{"formula": "TiNb₅C₄", "sg": "C2/m, No. 12", "xc": "r²SCAN", "compression modulus [GPa]": 235}
{"formula": "Ca₂ZnN₂", "sg": "I4/mmm, No. 139", "xc": "HSE06", "E_f [eV atom⁻¹]": -0.67, "experiment": "formation enthalpy = -378.9 kJ/mol, or -0.7854 eV/atom (powder, high-temperature oxide melt drop solution calorimetry)"}
{"formula": "L12 trinickel silicide", "xc": "r2SCAN+rVV10, for the best-conducting or the mean polarisation", "remark": "above a zero of ε1 at 0.23 eV that is too damped to count", "lowest plasmon resonance energy (max-conductivity or avg. polarization) [eV]": 20.28}
{"formula": "SrReN₃", "sg": "C2/c, No. 15", "xc": "an optimally tuned hybrid (PBE-based, with a spin-orbit correction)", "min. direct gap minus Eg (optimally tuned hybrid DFT) [eV]": 0.05}
{"formula": "monoclinic perovskite bismuth scandate", "xc": "r²SCAN", "phonon thermal conductivity κph in the direction where it is highest, from the Boltzmann equation with r2SCAN at 300 K [W/(m·K)]": 2.90}
{"formula": "Sr3Ga2Ge4O14", "sg": "C2", "case": "temperature: 300, grain: 20, mass of: Sr, mass: 40.1", "xc": "Boltzmann equation in r2SCAN, with Sr's mass set to 40.1", "Tr(κph)/3 at T = 300 K from the phonon Boltzmann equation at the r2SCAN level, with one atomic species assigned a different mass [W/(m·K)]": 1.98, "lattice thermal conductivity along the most conductive direction at 300 K (BTE, r2SCAN, atomic mass of one element changed) [W/(m·K)]": 2.41, "smallest principal component of the lattice thermal conductivity tensor at 300 K from the Boltzmann transport equation with r²SCAN and a modified mass for one element [W/(m·K)]": 1.60, "ratio of maximum to minimum directional lattice thermal conductivity at 300 K from the Boltzmann transport equation with r2SCAN and an altered atomic mass for one element": 1.51, "orientationally averaged lattice thermal conductivity κl at 300 K with monoisotopic elements and mass substitution on one species (Peierls–Boltzmann equation, r2SCAN) [W/(m·K)]": 1.99, "mean phonon Γ/ω at 300 K (r2SCAN BTE, atomic mass of one species altered) [%]": 2.85}
{"formula": "AgPd₂Se₃", "sg": "P-3m1, No. 164", "xc": "r²SCAN", "ρ [g/cm3]": 7.52, "ΔE vs. competing phases [meV atom⁻¹]": 2, "cohesion energy [eV atom⁻¹]": 3.43}
{"formula": "La₄Bi₂Te", "sg": "I4/mmm, No. 139", "xc": "r2SCAN+rVV10", "compression modulus [GPa]": 54}
{"formula": "Cs₂Gd₄Cu₄S₉", "sg": "C2/m, No. 12", "xc": "r²SCAN", "atomic volume [Å³/atom]": 23.1}
{"formula": "Ag₅Au₃", "sg": "Cmmm, No. 65", "xc": "r²SCAN", "atomic volume [Å³/atom]": 17.4}
{"formula": "B2 PdBe", "sg": "Pm-3m", "xc": "r²SCAN", "r2SCAN plasma frequency [eV]": 7.29, "300 K resistivity of 8-nm-wide square nanowires calculated with the r²SCAN functional [uOhm cm]": 24.2, "phonon-limited electrical resistivity at 77 K from the Ziman formula [uOhm cm]": 1.27, "electron transport lifetime τtr at 300 K (Drude model, r2SCAN) [fs]": 9.1, "r2SCAN relative temperature coefficient of the electron-phonon resistivity, d(ln ρ)/dT, at 300 K [% per K]": 0.405, "ρ_max/ρ_min over crystal directions in r2SCAN": 1.00}
{"formula": "sulvanite-type copper vanadium telluride", "xc": "strained cells' levels (r2SCAN, without spin-orbit coupling)", "electron DP constant [eV]": 1.2}
{"formula": "Rb₂PtSb", "sg": "Cmcm, No. 63", "xc": "r2SCAN+rVV10", "ρ [g/cm3]": 6.04, "ΔE vs. competing phases [meV atom⁻¹]": 54, "cohesion energy [eV atom⁻¹]": 3.05, "total DOS at the Fermi energy [per eV per atom]": 0.38}
{"formula": "PrNi₂Bi₂", "sg": "P4/nmm, No. 129", "case": "(112) face, no spin", "xc": "r2SCAN+rVV10", "electron work function [eV]": 3.95}
{"formula": "tricalcium disilicate", "sg": "Ima2, No. 46", "xc": "HSE06", "cutoff MFP giving half of the total lattice thermal conductivity at 300 K by the BTE with the HSE06 hybrid functional [nm]": 19.0, "HSE06-BTE average κ_lat at 300 K with no isotope scattering [W/(m·K)]": 2.22, "relative contribution of four-phonon processes to the scattering of heat-carrying modes at 300 K, from the Boltzmann transport equation with HSE06 [%]": 7.6}
{"formula": "La₃Pd₄Zn₄", "sg": "Immm, No. 71", "xc": "Meep, on r2SCAN", "ER of the wire-grid polarizer (WGP) at 365 nm [dB]": 26.3, "transmittance of the wire-grid polariser at a wavelength of 365 nm [%]": 66}